Within r²SCAN, PrOs2 in P63/mmc is found to have a volume of 19.0 Å³/atom. In the lab, PrOs2 (Fd-3m) shows a volume of 18.75 Å³/atom (diffraction).

Na2ScIn3Te6 in P-3m1 was studied in r2SCAN+rVV10, where its volume equals 29.2 Å³/atom.

Li6TaTe4I3 in R3 was studied in r²SCAN, where its volume equals 32.6 Å³/atom.

Within HSE, ordered Ta1.25Nb0.75O3 in P1 is found to have a volume of 13.6 Å³/atom.

Within r²SCAN, WGe2 (tungsten digermanide) in P6222 is found to have a volume of 15.1 Å³/atom.

Ba3La2Ge2Se4 in R-3m was studied in r2SCAN+rVV10, where its volume equals 30.9 Å³/atom.

Mg3Ti9O16 in Pm was studied in r²SCAN, where its volume equals 10.9 Å³/atom.

Pb2ScSbO6 in Pa-3 was studied in r²SCAN, where its volume equals 13.5 Å³/atom.

Within r2SCAN+rVV10, NdBi2 in Cmcm is found to have a volume of 30.6 Å³/atom.

Within r²SCAN, Fe2RuTe6 in P-31m is found to have a volume of 22.0 Å³/atom.

KTa2RuSe3 in P21/m was studied in vdW-DF3-opt2, where its volume equals 22.9 Å³/atom.

Within r2SCAN+rVV10, Ge3TeSe2 in P-3m1 is found to have a volume of 25.2 Å³/atom.

Within r²SCAN, HfAl4C4 in R3m is found to have a volume of 11.7 Å³/atom.

Ni3GeO6 in R-3 was studied in r2SCAN+U, where its volume equals 9.4 Å³/atom.

Within r²SCAN, LiMn3Ge2Te6 in R-3m is found to have a volume of 25.1 Å³/atom.

Within r2SCAN+rVV10, NaSrHgBi in P42/mmc is found to have a volume of 30.2 Å³/atom.